DFT results

| Compound | Symmetry | System | Method | Remark | Result | measured |
|---|---|---|---|---|---|---|
| Ta₅V₅Ru₂ intermetallic | Pmmm | 1/1 superlattice | HISS | - | density of states within about 0.4 eV of the Fermi energy 0.589 states/eV per atom | - |
| B27 SiTi | - | - | LDA | - | density of states within about 0.4 eV of the Fermi energy 0.421 states/eV per atom | - |
| V2Ru3Ir3 | R-3m | 1 + 1 superlattice | AM05 | - | density of states within about 0.4 eV of the Fermi energy 0.843 states/eV per atom | - |
| ordered Ta₀.₅Nb₀.₅Pd₃ | P2₁/m | 2/2 superlattice | SOGGA | - | density of states within about 0.4 eV of the Fermi energy 0.547 states/eV per atom | - |
| Mo₂Cu₃Ni₃ intermetallic | P6̄m2 | - | r2SCAN+rVV10 | - | density of states within about 0.4 eV of the Fermi energy 1.105 states/eV per atom | - |
| anti-ThCr2Si2-type BiGd₂O₂ | - | - | SOGGA | - | density of states within about 0.4 eV of the Fermi energy 0.142 states/eV per atom; spin polarisation near the Fermi level -12.23 %; maximum local spin moment 6.772 μB | - |
| SrCaMgGa₇ intermetallic | P4̄m2 | 2/2 superlattice | r2SCAN | - | density of states within about 0.4 eV of the Fermi energy 0.211 states/eV per atom | - |
| Ta₂WMn intermetallic | P4/mmm | - | mBEEF | - | density of states within about 0.4 eV of the Fermi energy 0.568 states/eV per atom | - |
| Ir₄Rh intermetallic | I4/m | - | PBEsol | - | density of states within about 0.4 eV of the Fermi energy 1.015 states/eV per atom | - |
| hafnium nickel gold silicide (HfNiAuSi₂) | I4̄m2 | - | PBEsol | - | density of states within about 0.4 eV of the Fermi energy 0.355 states/eV per atom; elastic stiffness coefficient c11 174.2 GPa; elastic stiffness coefficient c12 181.4 GPa; elastic stiffness coefficient c13 151.5 GPa; elastic stiffness coefficient c33 275.4 GPa; elastic stiffness coefficient c44 59.95 GPa | - |
| La₂MnRh₂ intermetallic | Immm | - | r2SCAN | - | density of states within about 0.4 eV of the Fermi energy 0.748 states/eV per atom; spin polarisation near the Fermi level -23.00 %; maximum local spin moment 3.997 μB | - |
| FeRuAl₂ intermetallic | P4/mmm | - | HSE06 | - | density of states within about 0.4 eV of the Fermi energy 0.274 states/eV per atom; spin polarisation near the Fermi level -11.56 %; maximum local spin moment 2.704 μB | - |
| Ti₂GaZn₃ intermetallic | R3̄m | - | LDA | - | density of states within about 0.4 eV of the Fermi energy 0.969 states/eV per atom; maximum local spin moment 0.000 μB | - |
| Fe₃Co intermetallic | Pmmn | - | PBEsol | doubtful | density of states within about 0.4 eV of the Fermi energy 1.381 states/eV per atom; spin polarisation near the Fermi level 12.22 %; maximum local spin moment 1.129 μB | - |
| Ca2LaGeN | P4/mmm | - | MVS | - | density of states within about 0.4 eV of the Fermi energy 0.040 states/eV per atom | - |
| Ti₆NbMoCu₄ intermetallic | Pmmm | 1/1 superlattice | PBEsol | - | density of states within about 0.4 eV of the Fermi energy 1.187 states/eV per atom | - |
| La₄Zn₂Al intermetallic | R3̄m | - | r2SCAN+SOC | - | density of states within about 0.4 eV of the Fermi energy 1.008 states/eV per atom | - |
| Ta4VWMn2 | P4/mmm | 1 + 1 superlattice | PBEsol | - | density of states within about 0.4 eV of the Fermi energy 0.712 states/eV per atom | - |
| MgZrNi₄ intermetallic | F4̄3m | - | HLE17 | - | density of states within about 0.4 eV of the Fermi energy 0.605 states/eV per atom | - |
| strontium lead tin oxide (Sr₃Pb₃Sn₂O₂) | R3̄m | 2/2 superlattice | mTASK | - | density of states within about 0.4 eV of the Fermi energy 0.209 states/eV per atom | - |
| Hf₂Sn intermetallic | I4/mmm | - | LDA | - | density of states within about 0.4 eV of the Fermi energy 0.640 states/eV per atom | - |
| calcium gallium tin germanide (Ca₂Ga₄SnGe) | Cmmm | - | HSE06 | - | density of states within about 0.4 eV of the Fermi energy 0.339 states/eV per atom | - |
| L12 FePt3 | Pm-3m | - | r2SCAN | not the ground state | density of states within about 0.4 eV of the Fermi energy 0.784 states/eV per atom; spin polarisation near the Fermi level -32.06 %; maximum local spin moment 3.574 μB; m_L (most magnetic element) 0.083 μB | ordered moment = 3.3 μB (for Fe, neutron diffraction) |
| MgCd₂Al intermetallic | Cmcm | - | r2SCAN | doubtful: the k-mesh, or the interpolation on it, may be too coarse | density of states within about 0.4 eV of the Fermi energy 0.317 states/eV per atom | - |